Simulation summary

DFT-HSE06 predicts that zinc tantalate (Imm2) has a volume of 12.1 Å³/atom. In the lab, ZnTa2O6 (Pbcn) shows a volume of 11.32 Å³/atom (diffraction).
DFT-r2SCAN predicts that Ta2VB4 (tantalum vanadium boride) (Immm) has a shear modulus of 221 GPa and a Young's modulus of 530 GPa.
G0W0 with spin-orbit coupling gives CdInAsS (R3m) a theoretical band gap of 0.91 eV.
DFT-r2SCAN predicts that the (210) surface of Ca3AlO (Pm-3m) has a work function of 2.77 eV.
r2SCAN+rVV10 predicts that TiSnSe3 (titanium tin selenide) (Pnma) has a density of 5.45 g/cm³, an energy above competing phases of 15 meV/atom and a cohesive energy of 4.26 eV/atom.
r2SCAN+rVV10 gives Cd4BeSe5 (cadmium beryllium selenide) (I-4) (remark: no self-trapped carrier was found) a hole self-trapping energy of 0.00 eV.
DFT-PBEsol predicts that the Ti-Nb-Rh compound Ti6NbRh5 (Immm) (compare: mixture) has a volume in PBEsol of 14.66 Å³ per atom and a formation energy in PBEsol of -0.685 eV per atom.
DFT-r2SCAN gives La3RhO6 (lanthanum rhodium oxide) (R-3) a theoretical least direct gap of 1.75 eV.
DFT-r2SCAN gives C54 titanium digermanide (131) a work function of 4.32 eV.
DFT-r2SCAN predicts that ordered Rb0.5K0.5Cl (R-3m) has a bulk modulus of 18 GPa. Experimentally, Rb0.5K0.5Cl (alloy, rock salt, Fm-3m) has a bulk modulus of 16.9 GPa (300 K, adiabatic, from single-crystal constants, resonance).
RPBE predicts that the Sc-Mn-Sn compound ScMn6Sn6 (P6/mmm) (remark: on (0001)) has a double layer's capacitance in RPBE of 16.5 μF/cm² and a potential of zero charge in RPBE of -0.32 V.
DFT-r2SCAN gives the Sc-Au-Hg compound Sc3Au2Hg3 (P-62m) a bulk modulus of 92 GPa.
r2SCAN+rVV10 gives ordered Cd0.75Zn0.25Se (P-43m) an elongation of the equilibrium shape of 1, a flatness of the equilibrium shape of 1, a share of the equilibrium shape on its main form of face of 96.2 %, a mean surface energy of the equilibrium shape of 0.49 J/m², a formation energy of a 5 nm particle of -0.636 eV per atom and a sphericity of the equilibrium shape of 0.92.
r2SCAN+rVV10 predicts that Ba3SiO (Pnma) has a shear modulus of 23 GPa and a Young's modulus of 59 GPa.
r2SCAN+rVV10 predicts that the La-Cu-Al compound La2Cu2Al (P4/mbm) has a volume of 22.9 Å³/atom.
DFT-r2SCAN gives copper dissolved at low concentration in Ti-W-Rh compound Ti2WRh9 (R3m) a heat of solution of Cu of 0.25 eV, a heat of solution of Cu at saturation of 0.25 eV, a change of volume by one atom of Cu of -1.4 Å³ and an excess of the heat at saturation over that from the element of 0.00 eV.
r2SCAN for the defects, against the other code's G0W0 band edges gives Ca6PbO8 (calcium lead oxide) (Fm-3m) a p-type doping limit above G0W0's valence-band top of 2.40 eV and a n-type doping limit below G0W0's conduction-band bottom of 0.49 eV.
DFT-r2SCAN gives Cu2Mg Laves phase (311) (remark: on (311), with the saddle 0.42 eV below the gas) a barrier to splitting gaseous H2O in r2SCAN of 0.00 eV.
r2SCAN+rVV10 predicts that NiGa3N20O56 (P1) has a shear modulus of 9 GPa and a Young's modulus of 22 GPa.
DFT-r2SCAN gives LuFe10Si2 (lutetium iron silicide) (Immm) a density of 7.93 g/cm³, an energy above competing phases of 23 meV/atom, a cohesive energy of 4.83 eV/atom and a states at Fermi level of 0.56 per eV per atom.
DFT-r2SCAN gives Y31NbAg32 (Im-3m) a volume of 23.6 Å³/atom.
DFT-r2SCAN predicts that a (100) slab of Ti-V-Pd compound Ti2VPd (P42/mmc) has an adsorption energy of F by r2SCAN of -2.665 eV.
r2SCAN+rVV10 predicts that Rb2Pb2Te3 (rubidium lead telluride) (C2/c) has a shear modulus of 9 GPa and a Young's modulus of 23 GPa.
HSEsol gives Rh2BaGe4S6 (Pbca) a volume of 19.2 Å³/atom. In experiments on it, the volume is 19.70 Å³/atom (293 K, diffraction).